DFT results

compound  symmetry  theory  remark  result  observed
tetragonal CoLaCa2Sr  P4/mmm, tetragonal  r²SCAN  -  formation energy 0.1 eV per atom  -
tetragonal Zr5Sc4  I4/mmm, tetragonal  r²SCAN  -  average interband contribution to Im(ε) in the 800–2500 nm range 45  -
hexagonal ZnBaGe  P63/mmc, hexagonal  r²SCAN  -  V/N 28 Å3/atom  volume 27.68 Å³/atom (diffraction)
monoclinic GaIn8Ag2  C2/m, monoclinic  r²SCAN  -  interband imaginary permittivity ε″ at 3 eV 5.6; interband imaginary permittivity ε″ at 5 eV 1.9  -
monoclinic CrAl2InSe6  C2/c, monoclinic  r²SCAN  -  formation energy -0.8 eV per atom  -
Ta3W  Pm-3n  r²SCAN  -  single-crystal elastic constant C11 303 GPa; single-crystal elastic constant C12 190 GPa; single-crystal elastic constant C44 21.9 GPa  -
tetragonal InAgSc2  P4/mmm, tetragonal  r²SCAN  -  single-crystal elastic constant C11 145 GPa; single-crystal elastic constant C12 26.0 GPa; single-crystal elastic constant C13 70.8 GPa; single-crystal elastic constant C33 99.3 GPa; single-crystal elastic constant C44 59.6 GPa; single-crystal elastic constant C66 17.9 GPa  -
orthorhombic AgRhSr2  Amm2, orthorhombic  r²SCAN  -  color coordinate L* 77; redness (a*) -1; CIE 1976 b* coordinate 5; C* 5  -
monoclinic Zr3PSe3  P21/m, monoclinic  r²SCAN  metallic, and in good metals electrons carry most of the heat  B/G ratio 1.54; longitudinal sound velocity v_L 4.85 km/s; speed of sound (transverse waves) 2.86 km/s; average sound speed v_avg 3.17 km/s; Debye temperature θ_D 335 K; minimum lattice thermal conductivity 0.74 W/m·K  -
monoclinic Sb2AsS2  C2/m, monoclinic  r2SCAN+rVV10  -  occupied As 4p band centre relative to the VBM -3.23 eV; sulfur 3p occupation number per atom 4.6; occupied S 3p band centre relative to the VBM -3.38 eV  -
C3H11MnNO8P2  P-1  r2SCAN+U+rVV10  -  V/N 9 Å3/atom  volume 8.97 Å³/atom (293 K, diffraction)
orthorhombic Tl4Pd2SrBa  Amm2, orthorhombic  r²SCAN  -  real part of the relative permittivity at 633 nm -1.6; ε_2 at 633 nm 17  -
rhombohedral NbCaO3  R3c, rhombohedral  r²SCAN  -  wavelength of the reflectance dip 520 nm; dip reflectivity R_dip 1 %  -
orthorhombic Co4HoBaO7  Cmc21, orthorhombic  r2SCAN+U shifted to the HSE06 gap  4f levels left out  calculated absorption onset energy minus bandgap 0.04 eV; threshold energy for direct absorption of 10 per micrometer 2.47 eV; direct absorption coefficient at 589 nm 0.00 per μm; η_max of an ideal 0.5 μm thick solar cell (direct transitions only) 17.7 %  -
orthorhombic PtY4Te3  Cmmm, orthorhombic  r2SCAN+rVV10  -  ρ × λ (worst axis) 44.3 ×10⁻¹⁶ Ω m²  -
monoclinic NbGaSrO5  C2/c, monoclinic  r²SCAN  -  hole effective mass along [101] 2.2 mₑ; effective mass of holes at an angle of 6° to [10−1] 2.9 mₑ; effective mass of holes in the b direction 8.3 mₑ  -